Calculated properties

Within LAK, alumotantite (AlTaO4) (remark: doubtful: it includes the strain energy of another functional's geometry) is found to have a formation enthalpy of -3.30 eV/atom. R-phase BiFeO3 (pressure: 5 GPa) was studied in r2SCAN, where its theoretical Eg equals 1.86 eV. In2BSb3 (space group P-3m1) was studied in PBEsol, where its cell volume per atom equals 23.2 A^3/atom. Within r2SCAN, BaAl2 (space group P4/nmm) (remark: without LO-TO splitting) is found to have a highest phonon wavenumber at q = 0 (without LO–TO splitting) of 292 cm⁻¹. TaWCrC (space group P-3m1) (P-3m1 order with 17% unlike pairs) was studied in MACE-MPA-0 (machine-learned potential), where its cell volume per atom equals 13.3 A^3/atom. Within PBE, BiInO3 (space group Pnma) is found to have a length of lattice vector a of 6.095 angstrom, a lattice parameter b of 8.219 angstrom, a c of 5.679 angstrom, a mass density of 8.681 g/cc, an average nearest-neighbour interatomic distance of 2.213 angstrom and a d_min(Bi–first shell) of 2.222 angstrom. As measured, it has a = 5.955, b = 8.386, c = 5.602 Å (diffraction, on the paper's own axes). LaSn2 (space group Cmmm) was studied in PBE+D3(BJ), where its formation enthalpy equals -0.73 eV/atom. Within GFN1-xTB (tight binding), ordered Ga0.5Al0.5As (space group Cm) (+0.8% (100) biaxial strain) is found to have a cell volume per atom of 23.1 A^3/atom. Within PBEsol, MgZn2O3 (space group C2/m) (C2/m ordered phase, 50% dissimilar pairs) is found to have a length of lattice vector a of 15.61 angstrom, a lattice parameter b of 3.009 angstrom, a c of 5.203 angstrom, a mass density of 5.854 g/cc, an average nearest-neighbour interatomic distance of 2.117 angstrom and a β angle of the conventional unit cell of 109.4 °. GaP (-2% (001) biaxial strain) was studied in r2SCAN+D4, where its theoretical minimum direct energy gap equals 2.555 eV. As measured, unstrained GaP (F-43m) has a smallest direct gap of 2.78 eV (298 K, at zone centre). Within PET-OMat-S (machine-learned potential), 2H-InCuO2 (pressure: 3 GPa) is found to have a cell volume per atom of 13.9 A^3/atom. Experimentally, InCuO2 (R-3m) at ambient pressure has a volume of 13.60 Å³/atom (diffraction). Within Tersoff (force field), SiGe (space group R-3m) (+3% biaxial strain in the (10-10) plane) is found to have a cell volume per atom of 22.2 A^3/atom. hydrophilite (CaCl2) was studied in GW (G₀W₀@PBE), where its theoretical Eg equals 8.21 eV. In the lab, it shows a band gap of 10.5 eV (single crystal, XPS and quantum yield). Within rev-vdW-DF2, CoNiSi4 (space group R-3m) (at 2.5 GPa) is found to have a near-Fermi-level density of states (DOS, window half-width ≈ 0.2 eV) of 0.186 states/eV per atom. Within optB88-vdW, TiSi (space group Cmmm) is found to have a near-Fermi-level density of states (DOS, window half-width ≈ 0.2 eV) of 0.598 states/eV per atom. Within PW91, Au3Cu3Sn2 (space group R-3m) is found to have a near-Fermi-level density of states (DOS, window half-width ≈ 0.2 eV) of 0.262 states/eV per atom. Within r2SCAN, a freestanding sheet of ReSeTe (remark: doubtful) is found to have a vacuum work function of 4.23 eV. Within vdW-DF2, KScNb2O6 (space group P4/mmm) is found to have a near-Fermi-level density of states (DOS, window half-width ≈ 0.2 eV) of 0.536 states/eV per atom. Pt4VNb3O13 (space group R3m) was studied in PBE+U, where its magnetic moment per atom equals 0.05 μ_B/atom. Within PET-MAD-S 1.6+D3(BJ) (machine-learned potential), ordered MoS0.75Se1.25 (space group P3m1) (P3m1 ordered phase, 30% dissimilar pairs) is found to have a ΔE relative to the P3m1 ordered structure (15% unlike pairs) of -1.607 meV/atom. Cu2InGaO4 (space group P-3m1) (+2% uniaxial strain along [0001]) was studied in PBEsol, where its cell volume per atom equals 12.4 A^3/atom. Within r2SCAN, Pb6Se3TeS2 (space group P2) is found to have a theoretical Eg of 0.71 eV. Ge2As2Te5 (space group P-3m1) was studied in rev-vdW-DF2, where its cell volume per atom equals 27.6 A^3/atom. Within PBE+U, BaMnFeO4 (space group Cmc21) is found to have a magnetic moment per atom of 0.00 μ_B/atom.